Computed values

BLYP gives Sr (space group Fm-3m) a P-wave velocity of 2.72 km s⁻¹, a transverse sound velocity of 1.57 km s⁻¹ and a T_D of 127 K. In experiments on it, the longitudinal speed of sound is 2780 m/s (293 K), the transverse speed of sound is 1520 m/s, or 1.52 km/s and the Debye temperature is 147 K (fcc).

HSE06+D3 predicts that A15 V3Ga has a cell volume per atom of 13.7 Å^3/atom.

HSE06+D3 predicts that Li3NiCoMnO6 (space group #5) has a theoretical minimum direct energy gap of 3.60 eV.

OFR2 predicts that Ta4AlC3 MAX phase has a bulk modulus of 250 GPa. As measured, it has a bulk modulus of 261 GPa (powder, anvil cell compression).